RbSb4F13 (I4/m): theory against experiment

Volume: experiment: 16.92 Å³/atom (diffraction) | calculated: HSE06+D3 16.52 Å³/atom; r²SCAN+D3 16.16 Å³/atom; r²SCAN+rVV10 15.82 Å³/atom